Compound	Symmetry	Case	Theory	Remark	Result	measured
TiTaNbN$_3$	Imm2	-	r2SCAN meta-GGA	-	electronic DOS in a window of about ±0.2 eV centered on the Fermi energy 0.383 states/eV per atom	-
ordered Zr$_{0.75}$Hf$_{0.25}$O$_2$	Pmm2	under uniaxial strain of +3% in the [001] direction, other dimensions fixed	r2SCAN meta-GGA	-	strain energy E$_s$ 8.084 meV per atom; uniaxial tensile stress (negative in compression) 7.746 GPa	-
cubic Pt$_3$Al	-	-	DFT (PBE)	-	a-axis length 3.920 Å; ρ$_{calc}$ 16.88 g/cm3; mean nearest-neighbour distance 2.772 Å	a = 3.876 Å (Cu3Au type); Pt3Al (phase not stated): density 17.453 g/cm³ (X-ray)
BaCaGa2Bi2	P2/m	+1.2% uniaxial strain along [100]	DFT (PBEsol)	-	a-axis length 4.599 Å; lattice parameter b 4.440 Å; c 8.986 Å; ρ$_{calc}$ 6.654 g/cm3; mean nearest-neighbour distance 2.883 Å; minimum first-shell coordination distance d$_{min}$ of Ba 3.667 Å	-
PbSrTi2O6	P4/mmm	-	r2SCAN meta-GGA	-	a-axis length 5.552 Å; c 3.929 Å; ρ$_{calc}$ 6.671 g/cm3; mean nearest-neighbour distance 2.125 Å; minimum first-shell coordination distance d$_{min}$ of Sr 2.762 Å; distance from strontium to the furthest atom in its first coordination sphere 2.776 Å	-
Pb4SSe3	Imma	-	PET-MAD-S 1.6 (machine-learned potential)	-	E$_f$ -0.69 eV atom⁻¹	-
monoclinic HfO$_2$	P2$_1$/c	[001] axis strained uniaxially by -2%	DFT (PBEsol)	-	distance from hafnium to the furthest atom in its first coordination sphere 2.199 Å; average transverse strain 0.382 %	-
Mn6IrNi	P-6m2	-	MACE-MPA-0 (machine-learned potential)	-	stiffness matrix element C44 70.74 GPa; ν$_H$ 0.226; v$_L$ (polycrystal) 5.249 km s⁻¹; shear sound speed (polycrystalline) 3.123 km s⁻¹; θ$_D$ from the mean sound velocity 455.4 K	-
ZrCrN2	P-6m2	-	HSE06 hybrid DFT	-	theoretical E$_g$ 0.00 eV	-
trigonal Se	P3$_2$21	-	r2SCAN meta-GGA	doubtful: it relaxed to a cell whose proportions differ from the given one's by over 8%	theoretical E$_g$ 1.30 eV	band gap 1.74 eV (hexagonal, 300 K)
Pb$_3$SnSTe$_3$	P4/mmm	+1% biaxial strain parallel to (001), zero out-of-plane strain	DFT (PBEsol)	-	mean nearest-neighbour distance 3.064 Å; minimum first-shell coordination distance d$_{min}$ of Pb 2.950 Å; distance from lead to the furthest atom in its first coordination sphere 3.328 Å	-
Pb3Hg2ZnTe6	P3m1	-	r2SCAN meta-GGA	-	E$_f$ -0.28 eV atom⁻¹	-
rock-salt KCl	-	under biaxial strain of -2.4% in the (001) plane	DFT (PBE)	-	atomic volume 31.2 A^3/atom	unstrained KCl (Fm-3m): volume 30.94 Å³/atom (diffraction)
MnF$_2$	P4$_2$/mnm	at the lattice parameters of CuF$_2$	DFT (PBEsol)	-	total magnetic moment per atom 1.67 μB/atom	-
ordered ZnSe$_{0.5}$S$_{0.5}$	P3m1	[11$\bar{2}$0] axis strained uniaxially by +2%	Stillinger-Weber (force field)	-	strain energy E$_s$ 2.248 meV per atom; uniaxial tensile stress (negative in compression) 1.708 GPa	-
ordered Ta$_{0.5}$Nb$_{0.5}$N	Pmm2	-	PET-OMat-S (machine-learned potential)	-	E$_f$ -1.17 eV atom⁻¹	-